Calculated properties

Calculations on C6H4N2Se in P21/c (pressurized to 3 GPa) with HSE06+D3(BJ) yield a calculated energy gap of 4.05 eV.

With BLYP, we obtain for ScNbN2 in P-6m2 a calculated energy gap of 0.00 eV.

With PBEsol, we obtain for In3NAs2 in P3m1 (pressurized to 2 GPa) a calculated energy gap of 0.00 eV.

Calculations on ordered Cd0.6Zn0.4Te in I-4m2 with HSE06 yield a calculated energy gap of 1.81 eV. As measured, Cd0.6Zn0.4Te (alloy, F-43m) has a band gap of 1.84 eV (film, 4.5 K, exciton photoluminescence plus binding energy).

Calculations on NbPSe in P4/nmm (in the unit cell of UPSe) with HSE06 yield a calculated energy gap of 0.00 eV.

Calculations on Sn3S4Te2 in P3m1 ((0001)-plane biaxial strain: +1%) with rev-vdW-DF2 yield a calculated energy gap of 0.00 eV.

With TM, we obtain for Zn2Ag2Sr3P4 in P-3m1 (+2.4% biaxial (10-10) strain at constant perpendicular cell length) a calculated energy gap of 0.00 eV.

With TASK, we obtain for ordered Ga0.625Al0.375Se0.625S0.375 in P3m1 (pressurized to 6 GPa) a calculated energy gap of 1.07 eV.